First-principles data

FeRh₃Al₂ [P4/mmm], -3% uniaxial strain along [100] by optPBE-vdW → computed energy band gap 0.00 eV
Sr2TiSnO6 [I4/m] by DD-r²SCANH → computed energy band gap 5.75 eV
La₄CuIn₃ [Pmm2] by PBEsol → computed energy band gap 0.00 eV
Cs₂MoCl₄Br₂ [I4/mmm] by HSE06 → computed energy band gap 1.44 eV
SnCdSe₂ [P6₃mc], on the lattice of SnZnSe2 by HSE06 → computed energy band gap 0.35 eV
Zr₂SSe₂Te [Pm], +2.4% uniaxial strain along [001], other dimensions held by HSE06+D3(BJ) → computed energy band gap 0.17 eV
Ru2W3CN4 [P3m1] by AM05 → computed energy band gap 0.00 eV
ferruccite (NaBF4) [Cmcm], at 1.5 GPa by HSE06 → computed energy band gap 10.53 eV
GeSe₂ [R-3m] by HISS → computed energy band gap 0.00 eV; vs experiment: GeSe2 (amorphous): optical gap 2.25 eV
Na₂Ga₂O₂SSe [Pm], +2% biaxial strain in the (001) plane by optB88-vdW → computed energy band gap 2.25 eV
HfTiSe₄ [P2/m] by HSE06+D3(BJ) → computed energy band gap 0.20 eV
Rb3NbSeTe3 [R3m], -1.2% biaxial strain in the (0001) plane by GW (G0W0@r²SCAN) → computed energy band gap 2.61 eV
NbO [Pm-3m], +1% biaxial strain in the (110) plane by HSEsol+SOC → computed energy band gap 0.00 eV; vs experiment: unstrained NbO (Pm-3m): band gap 0 eV (a metal, no gap)
NaCu2PSe2S2 [Fmm2] by r²SCANh → computed energy band gap 2.44 eV
tetragonal ZnP₂, +2% biaxial strain in the (001) plane by LDA → computed energy band gap 1.27 eV; vs experiment: unstrained ZnP2 (P41212): band gap 2.21 eV (optical spectra)
Rb₂LiAlF₆ [Fm-3m] by M08-HX → computed energy band gap 12.80 eV